Computed values

RbCuTe3 (#14) | r2SCAN+rVV10 | bulk modulus: 19 GPa
Sr3GeS4(100) (#31) | HSE06, as a correction to r2SCAN+rVV10 (remark: from the mean of two faces 1.2 eV apart) | ionisation energy by HSE06 at the most stable face: 4.33 eV | electron affinity by HSE06: 1.56 eV
Sr2SiS4 (Pnma) | r2SCAN meta-GGA | theoretical band gap: 3.49 eV [lab value: Sr2SiS4 (P21/m): optical gap = 4.35 eV (roughly, the onset of absorption, at an unstated temperature, by diffuse reflectance, on a powder)]
rhombohedral iron(III) fluoride | r2SCAN+U | density: 3.66 g/cm³ | energy above competing phases: -275 meV/atom [lab value: density = 3.52 g/cm³ (D0_12)]
Bi24V2O41 (#16), vanadium-site Y | r2SCAN, against HSE06's band edges | defect's acceptor level, above the valence-band top: 0.90 eV | defect's deepest level, from the nearer band edge: 0.90 eV | peak of the defect's emission: 0.79 eV | defect's classical barrier to capture: 0.15 eV
Ta2CuGa3(21-30) (#194) | r2SCAN meta-GGA | surface energy: 1.82 J/m²
Li4LaP2(0001) (#166) | r2SCAN meta-GGA | surface energy: 0.57 J/m²
CaY8Ni3F32 (#12) | r2SCAN+U (remark: the magnetic order is undecided) | net moment: 0.05 μB per atom